First-principles data

Zn2SSe [P-4m2] / DFT-PBE / static dielectric constant 10.1
sinoite (Si2N2O), (100) in-plane biaxial strain of +1% / DFT-PBEsol / static dielectric constant 6.3; vs experiment: unstrained Si2N2O (Cmc21): static permittivity 6.17 (dielectric measurement at 1 MHz)
ordered Cs0.5K0.5Cl [R-3m] / DFT-PBEsol / static dielectric constant 5.7
K2TaBiO6 [Fm-3m], at the lattice parameters of K2TaNbO6 / DFT-PBEsol / static dielectric constant 22.1
BaS [Fm-3m], at the lattice parameters of PbS / DFT-PBEsol (remark: doubtful) / static dielectric constant 12.6; vs experiment: unstrained BaS (NaCl structure, Fm-3m): static permittivity 9.1 (polycrystal, 298 K)
BaCl2 [Pnma], biaxially strained by -3.6% in the (001) plane, cell otherwise fixed / DFT-PBEsol / static dielectric constant 8.4; vs experiment: unstrained BaCl2 (Pnma): static permittivity 11.4 (293 K, anhydrous)
GaAl2PAs2 [I-4m2], (001) in-plane biaxial strain of +1% / DFT-PBE (remark: doubtful) / static dielectric constant 12.7
PbHgS2 [R3m] / PBE+D3(BJ) (remark: doubtful) / static dielectric constant 83.1
Mg3P2 [P-3m1], +0.5% biaxial strain in the (0001) plane / DFT-PBEsol / static dielectric constant 21.5
NaCl-type NaBr, biaxially strained by +2.4% in the (001) plane, cell otherwise fixed / PBE+D3(BJ) / static dielectric constant 6.9; vs experiment: unstrained NaBr (NaCl structure, Fm-3m): static permittivity 6.11 (200 K)
CaCdZnS3 [P3m1], (0001) in-plane biaxial strain of +2% / DFT-PBE / static dielectric constant 10.3
alpha-KBH4 [F-43m], ε_[110] = -1%, uniaxial / DFT-PBE / static dielectric constant 5.2
Hf3N4 [Fd-3m] / DFT-PBEsol (remark: doubtful) / static dielectric constant 57.7; vs experiment: Hf3N4 (amorphous): static permittivity 30 (film, grown by atomic layer deposition)
cubic spinel Ge3N4 / DFT-PBE / static dielectric constant 16.4; vs experiment: Ge3N4 (amorphous): static permittivity 8 (CVD film)
zinc-blende BP [F-43m], -1.2% biaxial strain in the (110) plane / DFT-PBEsol / static dielectric constant 9.5; vs experiment: unstrained BP (zincblende, F-43m): static permittivity 11 (300 K)
ordered AlAs0.25Sb0.75 [I-42m], biaxially strained by +2.4% in the (001) plane, cell otherwise fixed / DFT-PBEsol (remark: doubtful) / static dielectric constant 13.8
RbAsF6 [R-3] / DFT-PBEsol / static dielectric constant 5.3
MgCdSSe [P3m1], +2.4% biaxial strain in the (10-10) plane / DFT-PBE (remark: doubtful) / static dielectric constant 9.0
w-BN [P63mc], +2% biaxial strain in the (0001) plane / DFT (LDA) / static dielectric constant 6.9; vs experiment: unstrained BN (phase not stated): static permittivity 4.15 (283 K, at 100 Hz)
α-LiFeO2-type LiInO2, (001) in-plane biaxial strain of -1.2% / DFT-PBE / static dielectric constant 22.4
wurtzite ZnO / DFT-PBE (remark: doubtful) / static dielectric constant 10.9; vs experiment: static permittivity 8.75
Zn5S2Se2Te [I-4m2], +3% uniaxial strain along [001], other dimensions held / DFT-PBEsol (remark: doubtful) / static dielectric constant 10.9
Ba2SnTiO6 [Amm2] / DFT-PBE / static dielectric constant 24.1
Ca4Sb2O [I4/mmm], on the lattice of Ca4As2O / DFT-PBE (remark: doubtful) / static dielectric constant 19.2
fluorite-type SiO2 [Fm-3m] / DFT-PBE / static dielectric constant 43.4; vs experiment: SiO2 (amorphous, vitreous silica): static permittivity 4
wurtzite MgTe [P63mc], at 6 GPa / DFT-r2SCAN / static dielectric constant 6.7; vs experiment: MgTe (β, wurtzite, P63mc) at ambient pressure: static permittivity 6.1
K2S3 [Cmc21], +3% biaxial strain in the (001) plane, other dimensions held / DFT-PBEsol / static dielectric constant 8.2
ordered Sc0.5Ga0.5N [R-3m], biaxially strained by +1% in the (0001) plane, cell otherwise fixed / DFT-PBEsol / static dielectric constant 51.2
ScYAlN3 [P3m1] / DFT-PBEsol / static dielectric constant 12.9
zinc-blende GaP [F-43m], on the lattice of AlP / DFT-PBEsol / static dielectric constant 12.9; vs experiment: unstrained GaP (zinc blende, F-43m): static permittivity 11.11 (300 K)
YLuSi2O7 [C2], at 3 GPa / DFT-PBEsol / static dielectric constant 9.0
rock salt RbBr [Fm-3m], biaxially strained by +3% in the (110) plane, cell otherwise fixed / DFT-PBE / static dielectric constant 6.7; vs experiment: unstrained RbBr (NaCl structure, Fm-3m): static permittivity 4.73 (200 K)